| Formula | Space group | System | Method | Cell volume per atom [Å^3/atom] | observed |
|---|---|---|---|---|---|
| orthorhombic MgAuGa | Pnma, #62 | - | DFT-r2SCAN | 18.0 | MgAuGa (P-62m): volume = 17.62 Å³/atom (296 K, diffraction) |
| monoclinic NaLi$_2$TaSi$_4$O$_{12}$ | C2, #5 | - | DFT-r2SCAN | 11.3 | - |
| rhombohedral Mg$_2$CoAl$_3$O$_8$ | R$\bar{3}$m, #166 | - | r2SCAN+rVV10 | 9.4 | - |
| orthorhombic SrCa$_2$B$_{12}$O$_{21}$ | Pmn2$_1$, #31 | - | DFT-r2SCAN | 8.2 | - |
| YGe3 | Cmcm | - | DFT-r2SCAN | 20.7 | - |
| SrPbSe2 | Fd-3m | - | HSEsol | 29.3 | - |
| orthorhombic Cu$_2$CdSiSe$_2$S$_2$ | Pmn2$_1$, #31 | - | r2SCAN+rVV10 | 20.4 | - |
| monoclinic SrCaY2Sc4Si4S4 | P21/m | - | DFT-r2SCAN | 20.5 | - |
| rhombohedral Mg$_6$B$_{14}$O$_{26}$(SO$_4$) | R3, #146 | - | DFT-PBEsol | 8.9 | - |
| tetragonal GeAs$_2$Se$_4$ | P4$_2$/m, #84 | - | r2SCAN+rVV10 | 29.2 | - |
| Ba2AsF | P21/c | - | HSE06+D3 | 29.2 | - |
| trigonal LiGdMg$_2$Mo$_6$O$_{16}$ | P3m1, #156 | - | r2SCANh | 11.4 | - |
| tetragonal Ag$_4$Zn$_7$Al$_4$SnTe$_{16}$ | P$\bar{4}$, #81 | - | HSEsol | 29.7 | - |
| triclinic GaAlGe$_5$O$_{13}$ | P$\bar{1}$, #2 | - | r2SCAN+rVV10 | 9.2 | - |
| tetragonal Mg$_2$SnO$_4$ (magnesium orthostannate) | P4$_1$22, #91 | - | DFT-HSE06 | 11.5 | - |
| tetragonal NaBaZrTaO$_6$ | P4/nmm, #129 | - | DFT-r2SCAN | 13.7 | - |
| monoclinic Si$_4$Te$_5$Se$_3$ | P2$_1$/c, #14 | - | DFT-r2SCAN | 36.1 | - |
| trigonal Co$_3$FeNb$_2$O$_9$ | P$\bar{3}$, #147 | - | r2SCAN+rVV10 | 10.7 | - |
| HgCd2S3 | Cc | - | r2SCAN+rVV10 | 25.2 | - |
| triclinic CaBi$_7$V$_8$O$_{32}$ | P1, #1 | ISPIN = 1 | DFT-r2SCAN | 13.2 | - |
| tetragonal AgCuAl$_2$S$_4$ | I$\bar{4}$, #82 | - | DFT-HSE06 | 20.0 | - |
| Y2GeO4S | Pbcm | - | DFT-HSE06 | 14.5 | - |
| RaLa3Ga4 | Pmmn | - | r2SCAN+rVV10 | 30.3 | - |
| monoclinic Sr$_5$Cu$_{12}$SnSi$_6$Se$_{24}$ | C2, #5 | - | r2SCANh | 23.4 | - |
| monoclinic GdAg$_4$Ir$_3$(SO$_4$)$_8$ | C2/m, #12 | - | HSEsol | 13.0 | - |
| rhombohedral LuY$_3$Ti$_4$O$_{14}$ | R$\bar{3}$m, #166 | - | DFT-r2SCAN | 11.6 | - |
| trigonal ZnSnTeO$_6$ | P312, #149 | - | DFT-r2SCAN | 11.7 | - |
| tetragonal RuZn$_3$ | I4/mmm, #139 | - | DFT-r2SCAN | 13.5 | - |
| monoclinic CsTi$_3$Bi$_3$ | C2/m, #12 | ISPIN = 1 | r2SCAN+rVV10 | 27.7 | - |
| hexagonal BaTa$_2$MoO$_6$ | P$\bar{6}$2m, #189 | - | DFT-r2SCAN | 14.6 | - |
| orthorhombic Al$_2$Si$_2$O$_7$ | Pnma, #62 | - | DFT-r2SCAN | 14.0 | - |
| cubic Ti$_3$Ta$_3$Ru$_8$Sn$_2$ | Pm$\bar{3}$m, #221 | - | r2SCAN+rVV10 | 15.2 | - |